Simulation summary

r2SCAN gives Sc5In2N7 (R-3m, rhombohedral) (+2.25% (0001) biaxial strain, out-of-plane dimension fixed) an effective mass of electrons of 0.56 m₀.

HSE06 predicts that wurtzite CuI (P63mc, hexagonal) has a calculated E_g of 2.10 eV. Measurements on CuI (sphalerite, F-43m) find a band gap of 2.95 eV (298 K, direct).

GFN1-xTB (tight binding) gives Ti5WC3 (Cm, monoclinic) a B_0 of 209 GPa.

PBEsol predicts that ordered Cs0.5K0.5Cl (R-3m, rhombohedral) (pressurized to 4 GPa) has a static dielectric constant of 4.6.

PBEsol gives ordered Mg0.25Zn0.75O (I-42m, tetragonal) ((001) in-plane biaxial strain of -1.2%) a strain perpendicular to the (001) plane of 1.811 %.

SevenNet-0 (machine-learned potential) gives ordered Ge0.25Si0.75 (Imm2, orthorhombic) (+1.5% (010) biaxial strain, out-of-plane dimension fixed) a lowest zone-center optical phonon frequency (negative if imaginary) of 94.21 1/cm.

PBE+U gives Cu5CrF8 (R-3m, rhombohedral) an E_f of -1.67 eV/atom.

WC gives PdNiPb (P4/nmm, tetragonal) a DOS within ~0.2 eV of E_F of 0.576 states/eV per atom.

PBEsol predicts that InVC2 (P63mc, hexagonal) (remark: without LO-TO splitting) has a highest-frequency Γ mode without LO–TO splitting of 893 1/cm.

PBEsol predicts that GaAlNAs (R3m, rhombohedral) has a volume per atom of 16.5 A^3/atom.

PBEsol gives InGa6As7 (R3m, rhombohedral) (pressurized to 4 GPa) a calculated E_g of 0.30 eV.

revTPSS gives Ba2PbRuO6 (C2/m) (remark: doubtful: it includes the strain energy of another functional's geometry) an E_f of -1.69 eV/atom.

PBE predicts that ZrGe2SiO8 (C2, monoclinic) ((001) in-plane biaxial strain of -1.5%) has an elastic strain energy of 0.582 meV atom⁻¹ and a ⟨σ_∥⟩ (tension positive) of -0.344 GPa.

PBE+D3(BJ) gives wurtzite ZnTe (P63mc, hexagonal) ((0001) in-plane biaxial strain of -1.5%) a volume per atom of 27.6 A^3/atom. Measurements on unstrained ZnTe (P63mc) find a volume of 27.59 Å³/atom (diffraction).

MACE-MPA-0 (machine-learned potential) predicts that Ca2ScTaO6 (Pmm2, orthorhombic) has a lowest zone-center optical phonon frequency (negative if imaginary) of 66.99 1/cm.

r2SCAN predicts that CdSc2Te4 (I-4) (-1.5% uniaxial strain along [001]) has a calculated minimum direct band gap of 2.059 eV.